Simulation summary

formula & space group & case & method & theoretical lowest direct bandgap [eV] & observed \\
\hline
PbBrF & P4/nmm, no. 129 & - & PBE0 & 4.25 & - \\
orthorhombic SnSe & Pnma, no. 62 & - & HSE & 1.44 & smallest direct gap 1.06 eV (orthorhombic layered, single crystal, 300 K, spectroscopic ellipsometry) \\
AuI & P42/ncm & - & OFR2 & 1.81 & - \\
PbCuAsS$_3$ & Pmn2$_1$, no. 31 & - & B3LYP & 2.16 & band gap 1.31 eV (orthorhombic) \\
ZnTe & - & on the r2SCAN+rVV10 structure & TASK & 2.63 & band gap 2.25 eV (cubic, 300 K) \\
BaMn2As2 & I4/mmm & on the r2SCAN structure & CAM-B3LYP & 3.87 & - \\
BaCuSF & P4/nmm, no. 129 & - & r²SCAN+D4 & 1.86 & band gap 3.2 eV (optical measurement) \\
WCl$_4$ & C2/m, no. 12 & - & PBE+D3 & 0.25 & - \\
CsCdInTe$_3$ & C2/c, no. 15 & - & PBE0 & 2.70 & band gap 1.78 eV (monoclinic) \\
wakefieldite (YVO$_4$) & - & on the r2SCAN structure & PBEsol-1/2 & 4.21 & optical gap 3.78 eV (at an unstated temperature, by optical absorption, on a single crystal) \\
K$_2$Hg(CN)$_4$ & Fd$\bar{3}$m, no. 227 & - & MS2 & 6.45 & - \\
rock-salt SrO & - & on the r2SCAN structure & G₀W₀@r²SCAN & 5.74 & smallest direct gap 5.79 eV (NaCl type, single crystal, 2 K, direct gap at X point) \\